Simulation summary

Au1 O2 Sc1 (R-3m, rhombohedral) | MN12-SX | calculated bandgap energy: 3.1 eV
As1 S2 Sb2 (C2/m, monoclinic) | HSE06+D3(BJ) | calculated bandgap energy: 0.3 eV
RbMgAgTe2 (I-4m2), -1% uniaxial strain along [001] | HSE | calculated bandgap energy: 2.4 eV
ruthenium diboride (Pmmn, orthorhombic), (010)-plane biaxial strain: -0.5% | HSE12 | calculated bandgap energy: 0.0 eV; vs measured: unstrained RuB2 (orthorhombic layered, puckered boron honeycomb, Pmmn): band gap 0 eV (metallic, no gap)
In7P2As3Sb2 (R3m), -0.75% uniaxial strain along [1-100] | PBE0+SOC | calculated bandgap energy: 0.2 eV
Br1 F1 Ge1 (Pmn21, orthorhombic) | HSE | calculated bandgap energy: 3.8 eV
ordered In0.5Al0.5P0.5As0.5 (Pmm2, orthorhombic), +0.75% strain applied along the [001] axis | HSE | calculated bandgap energy: 1.6 eV
Cu1 In1 La4 (P4/mmm, tetragonal) | GGA-PBEsol | calculated bandgap energy: 0.0 eV
B1 Ba1 O3 (P1, triclinic), at 4.5 GPa | OFR2 | calculated bandgap energy: 3.5 eV
ordered Cd0.6Mg0.4Se0.2Te0.8 (I-4m2, tetragonal) | r²SCAN | calculated bandgap energy: 1.6 eV
Au1 C2 Si1 Ta4 (P-6m2, hexagonal) | HSE | calculated bandgap energy: 0.0 eV
Au1 Cu1 K2 Se2 (C2/m, monoclinic) | r²SCAN | calculated bandgap energy: 1.6 eV